DFT results

In experiments on Ba4Ru3O10 (Cmce), the ordered moment is 1 μB (for Ru, neutron powder diffraction). Ba4Ru3O10 [Cmce, #64] was studied in DFT (r2SCAN), where its largest atomic moment equals 1.08 μB, its magnetisation equals 0.00 T and its lead of parallel spins over the best other order equals -25 meV per magnetic atom.
SrCuBeGaSe4 [P31, #144] was studied in DFT (r2SCAN), where its density equals 4.93 g/cm³, its energy above competing phases equals 60 meV/atom and its cohesive energy equals 3.86 eV/atom.
AgZnSiO2(BO3) [I-4] was studied in DFT (PBEsol), where its formation energy equals -1.89 eV/atom.
Ca2CoMnSi2O10 [P-1] was studied in hybrid DFT (HSE06), where its theoretical least direct gap equals 2.16 eV, its density equals 3.93 g/cm³ and its energy above competing phases equals 91 meV/atom.
NbIn [P4/nmm] was studied in r2SCAN+rVV10, where its volume equals 20.0 Å³/atom.
Re7OsAl8Si8 [I4mm, #107] was studied in DFT (r2SCAN), where its density equals 9.96 g/cm³, its energy above competing phases equals 41 meV/atom, its cohesive energy equals 5.78 eV/atom and its states at Fermi level equals 0.16 per eV per atom.
a (111)-oriented PdHf15O32 surface [C2, #5] was studied in DFT (r2SCAN) (remark: may be polar), where its surface energy equals 1.51 J/m2.
Within DFT (r2SCAN), Mo4AuGaN2 [P2/m] is found to have a formation energy of -0.25 eV/atom.
D03 Cu3Al was studied in DFT (r2SCAN), where its net magnetic moment equals 0.00 μB/atom.
Within QSGW with the vertex, Rb2LiLaH6 [Fm-3m, #225] is found to have a band gap by QSGW with the vertex of 4.23 eV and a least direct gap by QSGW with the vertex of 4.82 eV.
PrZr2Ir2 [I4/mmm, #139] was studied in DFT (r2SCAN), where its formation energy equals -0.84 eV/atom.
a (110)-oriented τ4-FeAl3Si2 surface [Pbcn, #60] was studied in DFT (r2SCAN) (remark: on the first side of (110), with the saddle 0.53 eV below the gas), where its barrier to splitting gaseous NH3 in r2SCAN equals 0.00 eV.